First-principles data

| crystal | space group | system | functional | remark | result | measured |
|---|---|---|---|---|---|---|
| monoclinic Tl₂TeI₆ | P2₁/c | - | HSE06 | - | calculated band gap 2.06 eV | optical gap = 1.47 eV (optical) |
| monoclinic Ca₂N₄C | C2/m | - | r2SCAN | - | volume 13.7 Å³/atom | - |
| trigonal AlGeSbO₆ | P312 | - | r2SCAN | - | volume 9.8 Å³/atom | - |
| NbNBr | Pmmn | - | r2SCAN | - | formation energy -1.16 eV/atom | - |
| scheelite-type strontium chromate(VI) | - | - | r2SCAN | the crystal is unstable | energy to give off O2 3.54 eV per molecule | - |
| orthorhombic rhenium(IV) chloride | Cmce | - | r2SCAN+rVV10 | - | density 4.77 g/cm³; energy above competing phases 67 meV/atom; cohesive energy 3.48 eV/atom | - |
| triclinic (C₆H₂O₂Cl₂)(Cl₂) | P1̄ | - | r2SCAN+D4 | - | formation energy -0.21 eV/atom | - |
| rhombohedral Bi₂AgRbSe₄ | R3̄m | - | r2SCAN+rVV10 | - | net magnetic moment 0.00 μB/atom | - |
| orthorhombic Ba₃Te₄ | Immm | - | PBE | - | volume 43.3 Å³/atom | - |
| CoO2H | C2/m | no spin | r2SCAN+rVV10 | - | volume 7.5 Å³/atom | CoO2H (P63/mmc): volume = 7.77 Å³/atom (diffraction) |
| rhombohedral MgOH₃F₃ | R3c | - | PBE | - | density 2.50 g/cm³; energy above competing phases 56 meV/atom; cohesive energy 3.95 eV/atom | - |
| rhombohedral LuLi₆Sb₃ | R3̄m | - | r2SCAN+rVV10 | - | net magnetic moment 0.00 μB/atom | - |